Simulation summary

## zirconium germanate (ZrGeO4) (space group Pmn21)
rigid-ion Morse (force field) results
volume: 11.1 A^3/atom
expt.: ZrGeO4 (I41/a): volume 10.41 Å³/atom (diffraction)

## CaY2Ru (space group P4/mmm)
HSE results
volume: 28.6 A^3/atom

## cadmium selenide (CdSe) (space group Fm-3m), +1% biaxial strain in the (001) plane
PET-OMat-S (machine-learned potential) results
volume: 24.0 A^3/atom
expt.: unstrained CdSe (P63mc): volume 28.05 Å³/atom (diffraction)

## ZnNiLa2 (space group Fm-3m)
GGA-PBEsol results
volume: 23.2 A^3/atom

## MoPAs (space group Cmc21), -0.75% biaxial strain in the (001) plane
BEEF-vdW results
volume: 15.9 A^3/atom

## Zn5MgSSe5 (space group Cm)
HSE results
volume: 22.3 A^3/atom

## Ag2CoSn (space group P63/mmc)
HSE results
remark: doubtful
volume: 18.5 A^3/atom

## Sc3BiSbTe (space group C2/c)
BEEF-vdW results
volume: 26.6 A^3/atom

## AgAsS (space group Pnma)
GGA-PBEsol results
volume: 22.7 A^3/atom

## Ga4TeSeS2 (space group Cm), +2% biaxial strain in the (100) plane
LDA results
volume: 24.5 A^3/atom

## Al2AsSb (space group P3m1)
TM results
volume: 25.7 A^3/atom

## Cu2Ge4Sb5As (space group Cm)
r²SCAN results
volume: 26.7 A^3/atom

## Ti3N (space group P6322)
r²SCAN results
volume: 13.8 A^3/atom

## CrRbTeS (space group Cm)
GGA-PBEsol results
volume: 25.4 A^3/atom

## zinc-blende mercury telluride
TM results
volume: 34.8 A^3/atom
expt.: volume 34.01 Å³/atom (diffraction)

## S (space group C2221)
LDA results
remark: doubtful: it relaxed to a cell whose proportions differ from the given one's by over 8%
volume: 21.7 A^3/atom
expt.: S (Fddd): volume 25.76 Å³/atom (298 K, diffraction)

## cesium hafnium chloride (Cs2HfCl6) (space group Fm-3m)
HISS results
volume: 32.8 A^3/atom

## rubidium iodate (RbIO3) (space group R3m)
LDA results
volume: 16.5 A^3/atom
expt.: RbIO3 (Pm-3m): volume 18.47 Å³/atom (diffraction)

## Al2RhBa (space group R-3m)
r²SCAN-L results
volume: 24.5 A^3/atom

## stannite ZnAg2GeS4
PET-OMat-S (machine-learned potential) results
volume: 22.0 A^3/atom

## HfTiCN (space group Pmm2)
r²SCAN+SOC results
volume: 11.4 A^3/atom

## Al3In2P5 (space group I-4m2), at 2 GPa
HSE results
volume: 21.9 A^3/atom

## Pt3TiZr2GeSi2 (space group Imm2)
r²SCAN results
volume: 18.5 A^3/atom

## dicobalt carbide (Co2C) (space group Pnnm)
OFR2 results
volume: 8.9 A^3/atom
expt.: volume 9.38 Å³/atom (diffraction)